Calculated properties

Formula  Space group  Case  Functional  Remark  Result  measured
Nb2Ni  I4/mcm, #140  -  hybrid DFT (HSE06)  -  cell volume per atom 15.4 Å³/atom  -
ScGaN2  P3m1  -1.5% uniaxial strain along [1-100]  PET-MAD-S 1.6 (machine-learned potential)  without LO-TO splitting  highest phonon wavenumber at q = 0 (without LO–TO splitting) 649 cm-1  -
hafnon (HfO4Si)  -  +0.5% uniaxial strain parallel to [001]  DFT (PBEsol)  -  cell volume per atom 10.7 Å³/atom  unstrained HfO4Si (I41/amd): volume 10.73 Å³/atom (diffraction)
ferroelectric LiO3Ta  R3c, #161  external pressure of 10 GPa  WC  -  calculated smallest direct gap 4.111 eV  LiO3Ta (R3c) at ambient pressure: smallest direct gap 4.9 eV (298 K)
InLiTe2  P-3m1, #164  +1.5% uniaxial strain parallel to [11-20]  hybrid DFT (HSE06)  -  cell volume per atom 27.1 Å³/atom  -
Na2HgSnS3Te  Cm  -  DFT (PBEsol)  without LO-TO splitting  highest phonon wavenumber at q = 0 (without LO–TO splitting) 335 cm-1  -
CuNi2Y3  P4/mmm, #123  -  hybrid DFT (HSE06)  -  lowest zone-center optical phonon frequency (negative if imaginary) 55.27 cm-1  -
BeS2Zn  R3m, #160  (0001)-plane biaxial strain: +0.8%  hybrid DFT (HSE06)  -  calculated band gap 3.98 eV  -
HI2K  I4/mcm, #140  (001)-plane biaxial strain: +1.5%  DFT (PBEsol)  -  cell volume per atom 34.2 Å³/atom  -
CNbTi  I41md, #109  -  DFT (PBEsol)  -  elastic stiffness coefficient c33 199.7 GPa; elastic stiffness coefficient c44 104.3 GPa; VRH Poisson's ratio 0.395; speed of sound (longitudinal, polycrystalline) 6.221 km/s; transverse sound velocity v_t of the polycrystalline aggregate 2.597 km/s; elastic-constant Debye temperature T_D 369.0 K  -
ordered Sn0.1Si0.9  I-4, #82  at the lattice parameters of GeSi9  DFT (PBEsol)  -  mean NN distance 2.341 Å; average distance from the Sn site to its 4 nearest neighbors 2.535 Å  -
InNb2S8Sc  P2, #3  -  DFT (r2SCAN)  -  cell volume per atom 21.5 Å³/atom  -